We ran optB88-vdW on Ni3Sn4 (space group C2/m) and found that its isotropic shear modulus is 45.0 GPa, its isotropic Young's modulus is 117 GPa, its isotropic Poisson's ratio is 0.299, its elastic constant C11 is 170 GPa, its elastic constant C12 is 64.9 GPa and its elastic constant C13 is 59.1 GPa. Measurements on it find a shear modulus of 50 GPa (293 K, from Young's modulus and Poisson's ratio measured in compression), a Young's modulus of 133.3 GPa (293 K, static compression test) and a Poisson's ratio of 0.33 (monoclinic).

When BaFe2Se3 (space group Pnma) is calculated with GGA-PBE, the computed band gap is 0.51 eV. Experimentally, BaFe2Se3 (Pnma) has a band gap of 0.25 eV (single crystal, 300 K, optical conductivity onset from reflectivity).

When double perovskite La2MgTiO6 is calculated with MS2, the lattice constant a is 5.535 Å, the lattice constant b is 5.566 Å, the lattice constant c is 9.588 Å and the cell angle β is 125.15 degrees. In experiments on it, a = 5.564 Å (powder XRD, on the paper's own axes).

We ran G₀W₀@r²SCAN on Cs2TeI6 (space group Fm-3m) (on the r2SCAN+rVV10 structure) and found that its computed band gap is 2.27 eV. When it is measured, the optical gap is 1.59 eV (approximate, UV-visible diffuse reflectance).

When KCu4AsS4 (space group P2_1) (single point on the r2SCAN geometry) is calculated with HSE06 with spin-orbit coupling, the computed band gap is 2.23 eV.

We ran PBE0 on Tl2TeBr6 (space group P4/mnc) (cell and ions relaxed in r2SCAN+rVV10) and found that its computed band gap is 3.28 eV. When it is measured, the optical gap is 2.06 eV (optical).

We ran AM05 on BaMn2P2 (space group I4/mmm) and found that its elastic constant C33 is 118 GPa, its elastic constant C44 is 57.5 GPa and its elastic constant C66 is 83.5 GPa.

We ran QSGW with the vertex on cubic SrF2 (space group Fm-3m) (on the r2SCAN structure) and found that its computed band gap is 12.28 eV.